Simulation summary

Crystal	Space group	Case	Functional	Remark	Result	experiment
Co$_2$MoVAs$_4$	P-6m2, No. 187	at the lattice parameters of Co$_2$MoVP$_4$	DFT (LDA)	-	mean distance to the nearest neighbour 2.267 Å; mean distance from the As site to its 6 nearest neighbours 2.317 Å	-
ordered Ge$_{0.25}$Si$_{0.75}$	P3m1, No. 156	-	DFT-PBEsol	-	elastic Debye temperature 518.5 K	-
Au4C3	R-3m	-	DFT-PBE	-	formation energy 1.6 eV per atom	-
ordered Si$_{0.5}$Sn$_{0.5}$	Fm-3m, No. 225	+1.5% (001) biaxial strain	DFT-PBE	without LO-TO splitting	highest zone-center phonon frequency 194 cm⁻¹	-
CsCu$_2$Br$_3$	Cmcm, No. 63	-	DFT (LDA)	-	volume 26 Å³ per atom	volume 29.52 Å³/atom (diffraction)
ScSbSe2Te	-	sheet	PET-OMat-S+D3(BJ) (machine-learned potential)	without LO-TO splitting	highest zone-center phonon frequency 267 cm⁻¹	-
GaAlN2	P3m1	P3m1 order with 17% unlike pairs	PET-MAD-S 1.6 (machine-learned potential)	-	volume 11 Å³ per atom	-
BaAg2Se2	I4/mmm	-2% biaxial strain in the (001) plane	DFT-PBE	without LO-TO splitting	highest zone-center phonon frequency 157 cm⁻¹	-
Fe3Co2Ni	P-3m1	-	EAM (force field)	-	lowest optical phonon at the zone centre (negative if imaginary) 136.5 cm⁻¹	-
cubic LaCoO$_3$	Pm-3m, No. 221	P = 1.5 GPa	DFT-PBEsol	-	volume 11 Å³ per atom	LaCoO3 (Pm-3m) at ambient pressure: volume 11.15 Å³/atom (diffraction)
ordered LuIn$_{0.5}$Ga$_{0.5}$O$_3$	P-6m2, No. 187	-	DFT-PBEsol	-	mean electron effective mass 0.34 electron masses	-
rock salt SrSe	-	-2.4% strain applied along the [001] axis	GLLB-SC	doubtful	mean electron effective mass 0.41 electron masses	-